Calculated properties

PbHg₂S₂Se [Cmc2₁, No. 36]; HSE06; volume 29.9 Å³ per atom
C10H12N2 [P-1]; r2SCAN+D3(BJ) (remark: doubtful: two programs disagree under rVV10); volume 8.5 Å³ per atom [experiment: volume = 8.84 Å³/atom (100 K, diffraction)]
BaSr₃Pt₄Te₄ [C2/m, No. 12], uniaxial strain ε = -0.5% along [010]; PBEsol; volume 26.3 Å³ per atom
In4Al3Sb7 [R3m], R3m order with 14% unlike pairs; PBEsol; volume 32.3 Å³ per atom
TiNb2Ru4Al [R-3m]; PBEsol; volume 14.6 Å³ per atom
Fe₂TeSeS₂ [Pm, No. 6]; rMS-RPBEl; volume 16.4 Å³ per atom
Pb₂TiO₄ [I4/mmm, No. 139], P = 9 GPa; SevenNet-l3i5 (machine-learned potential); volume 13.7 Å³ per atom
IrAg₂CuAl₄ [P3m1, No. 156]; PET-OMat-S (machine-learned potential); volume 16.0 Å³ per atom
Rb₃CoH₆ [Fm3̄m, No. 225], +2.4% equibiaxial strain in (111); HSE06; volume 16.1 Å³ per atom
Ti₃Ir [P4/mmm, No. 123]; PBEsol; volume 15.1 Å³ per atom [experiment: Ti3Ir (Pm-3n): volume = 15.64 Å³/atom (diffraction)]
Co₂Pd₂Cu₃ [Imm2, No. 44], uniaxial strain ε = +1% along [100]; EAM (force field); volume 12.7 Å³ per atom
CsSe₃ [P1̄, No. 2], uniaxial strain ε = +2.4% along [001]; PET-OMat-S+D3(BJ) (machine-learned potential); volume 34.2 Å³ per atom